We ran HSE06 hybrid DFT on cubic Ag4Hf3S8 in P4332 and found that its theoretical smallest direct band-gap energy E_g,dir is 2.18 eV.
We ran HSE06 hybrid DFT on Kurrol's salt (NaPO3) in P21/c and found that its theoretical smallest direct band-gap energy E_g,dir is 7.33 eV.
Experimentally, AlN (F-43m) has a smallest direct gap of 5.93 eV (film, spectroscopic ellipsometry). We ran HSE06 hybrid DFT on rhombohedral AlN in R-3 and found that its theoretical smallest direct band-gap energy E_g,dir is 4.97 eV.
We ran HSE06 hybrid DFT on tetragonal ordered Mg0.5Cd0.5Se in P-4m2 and found that its theoretical smallest direct band-gap energy E_g,dir is 2.46 eV and its theoretical E_g^SOC is 2.33 eV.